Crystal, Space group, Case, expt., Method, Remark, Result
La2Mg2NSb2, I4/mmm, "neutral La self-interstitial, 35-atom cell", -, r²SCAN, -, electronic DOS in a window of about ±0.4 eV centered on the Fermi energy 0.389 states/eV per atom
Al6Au3Sr2, P31m, "La-on-Sr substitution, 1 in 6", -, GGA-PBEsol, -, electronic DOS in a window of about ±0.4 eV centered on the Fermi energy 0.433 states/eV per atom
VMnIrNi, Pmmm, "neutral Mn-on-Ir antisite, 32-atom cell", -, N12, doubtful, electronic DOS in a window of about ±0.4 eV centered on the Fermi energy 1.012 states/eV per atom; spin polarization near E_F -13.26 %; net spin magnetic moment per cell 15.57 μ_B; max. atomic spin moment m_s 2.335 μ_B
Hf2Si, I4/mcm, "Be substituting for Si, 1 in 8", -, rMS-RPBEl, -, electronic DOS in a window of about ±0.4 eV centered on the Fermi energy 0.623 states/eV per atom
IrNZr3, Cmcm, "neutral antisite Zr on the Ir sublattice, 30-atom cell", -, r²SCAN, -, electronic DOS in a window of about ±0.4 eV centered on the Fermi energy 0.595 states/eV per atom
Ba4Zn3, R-3m, "neutral Ba vacancy (7-fold site), 28-atom cell", -, r²SCAN, -, electronic DOS in a window of about ±0.4 eV centered on the Fermi energy 1.020 states/eV per atom
AuCaSnY, F-43m, -, -, rev-vdW-DF2, -, electronic DOS in a window of about ±0.4 eV centered on the Fermi energy 0.422 states/eV per atom
LaNiO2, P4/mmm, -, -, r²SCAN+rVV10, -, electronic DOS in a window of about ±0.4 eV centered on the Fermi energy 0.131 states/eV per atom; spin polarization near E_F 50.37 %; max. atomic spin moment m_s 0.940 μ_B
SeZr, P63/mmc, -, -, GFN1-xTB (tight binding), -, electronic DOS in a window of about ±0.4 eV centered on the Fermi energy 2.808 states/eV per atom
C2MoSiTi2, P63mc, "neutral C monovacancy (next to 6 Ti), 48-atom cell", -, LDA, -, electronic DOS in a window of about ±0.4 eV centered on the Fermi energy 0.382 states/eV per atom
Ti4CP2N, P-3m1, "S substituting for P, 1 in 8", -, r²SCAN+SOC, -, electronic DOS in a window of about ±0.4 eV centered on the Fermi energy 0.375 states/eV per atom
CuInLu, P31m, "Ca-on-Lu substitution, 1 in 9", -, HSE, -, electronic DOS in a window of about ±0.4 eV centered on the Fermi energy 0.334 states/eV per atom
IrNb, Pmma, "Pt-on-Nb substitution (site 2 of 2), 1 in 12", -, HSE, -, electronic DOS in a window of about ±0.4 eV centered on the Fermi energy 0.545 states/eV per atom
Co2CuRu, I-4m2, "neutral antisite Ru on the Cu sublattice, 36-atom cell", -, r²SCAN+rVV10, -, electronic DOS in a window of about ±0.4 eV centered on the Fermi energy 0.679 states/eV per atom; spin polarization near E_F -22.94 %; net spin magnetic moment per cell 48.57 μ_B; max. atomic spin moment m_s 2.096 μ_B
CrPt4Cu3, C2/m, -, -, GGA-PBEsol, -, electronic DOS in a window of about ±0.4 eV centered on the Fermi energy 0.755 states/eV per atom; max. atomic spin moment m_s 2.407 μ_B
AlC3Y3, Pmma, "Sn-on-Al substitution, 1 in 4", -, LDA, -, electronic DOS in a window of about ±0.4 eV centered on the Fermi energy 0.316 states/eV per atom
cubic spinel MgO4V2, -, "Ru-on-Mg substitution, 1 in 4", -, LDA, not the ground state; doubtful, electronic DOS in a window of about ±0.4 eV centered on the Fermi energy 0.750 states/eV per atom; spin polarization near E_F 63.43 %; net spin magnetic moment per cell 10.95 μ_B; max. atomic spin moment m_s 2.030 μ_B
NNb3O2, P4/mmm, -, -, GGA-PBEsol, -, "electronic DOS in a window of about ±0.4 eV centered on the Fermi energy 0.248 states/eV per atom; E_mix (ref. NbO and NbN, both Pm-3m) -101.7 meV per atom"
Ti10VSb5, C2, "neutral Ti vacancy (15-fold site), 32-atom cell", -, r²SCAN, -, electronic DOS in a window of about ±0.4 eV centered on the Fermi energy 0.958 states/eV per atom
Magnéli phase O9Ti5, -, -, -, r²SCAN, -, electronic DOS in a window of about ±0.4 eV centered on the Fermi energy 0.425 states/eV per atom; spin polarization near E_F 59.74 %; max. atomic spin moment m_s 0.459 μ_B
Pt4Ru5, I4/mmm, -, -, HSE, -, electronic DOS in a window of about ±0.4 eV centered on the Fermi energy 0.649 states/eV per atom
AuSr2Zn3, Fmmm, "neutral Au monovacancy, 36-atom cell", -, r²SCAN, -, electronic DOS in a window of about ±0.4 eV centered on the Fermi energy 0.596 states/eV per atom
MnFeCo2, I-4m2, "Ni substituting for Co (site 2 of 2), 25% Ni", -, BLYP, -, electronic DOS in a window of about ±0.4 eV centered on the Fermi energy 1.506 states/eV per atom; spin polarization near E_F 8.68 %; net spin magnetic moment per cell 8.169 μ_B; max. atomic spin moment m_s 1.762 μ_B
BaCoO3, R-3m, -, "BaCoO3 (hexagonal, chains of face-sharing CoO6 octahedra, P63/mmc): ordered moment = 0.53 μB (for Co, neutron powder diffraction)", vdW-DF2, -, electronic DOS in a window of about ±0.4 eV centered on the Fermi energy 0.562 states/eV per atom; spin polarization near E_F -71.34 %; max. atomic spin moment m_s 0.767 μ_B